Task: estimate the rev-vdW-DF2 result for Bi2SbTe3 (P-3m1) (-4.5% axial strain in the [0001] direction).
Answer: volume 33.4 Å³ per atom

Task: estimate the r2SCAN result for Pt3Te2 (Cmcm).
Answer: volume 20.3 Å³ per atom

Q: What does LDA give for Fe5Ge (P-3m1)?
A: The volume is 10.7 Å³ per atom.

Q: What does vdW-DF-C09 give for beta-arsenic tritelluride ((0001) biaxial strain, ε = +0.75%)?
A: The volume is 28.3 Å³ per atom.
In the lab, unstrained As2Te3 (C2/m) shows a volume of 28.25 Å³/atom (diffraction).

Q: What does GFN1-xTB (tight binding) give for ordered Sn0.5Si3.5C (Cm)?
A: The volume is 17.8 Å³ per atom.

Q: What does HSE06+D3 give for C6H12N3OP (R3m) (at 2 GPa)?
A: The volume is 7.2 Å³ per atom.
When C6H12N3OP (R3m) at ambient pressure is measured, the volume is 7.89 Å³/atom (diffraction).

Task: estimate the r2SCAN result for Ba2RuAu (R3m).
Answer: volume 39.0 Å³ per atom

Q: What does PET-OMat-S (machine-learned potential) give for Nb3WAl2C2 (P3m1)?
A: The volume is 14.5 Å³ per atom.

Q: What does PBEsol give for ordered Sr0.2Ca0.8Ag (P4/mmm) ((001) biaxial strain, ε = -1%)?
A: The volume is 24.7 Å³ per atom.

Task: estimate the PET-MAD-S 1.6+D3(BJ) (machine-learned potential) result for KrF3 (P2_1/c) (remark: doubtful: it relaxed to a cell whose proportions differ from the given one's by over 8%).
Answer: volume 17.2 Å³ per atom

Task: estimate the r2SCAN+D3(BJ)-ATM result for Ca2YS3 (P-3m1).
Answer: volume 21.9 Å³ per atom

Q: What does r2SCAN+D3(BJ) give for In7GaTe3Se5 (P3m1) ((0001) biaxial strain, ε = -1.5%)?
A: The volume is 30.7 Å³ per atom.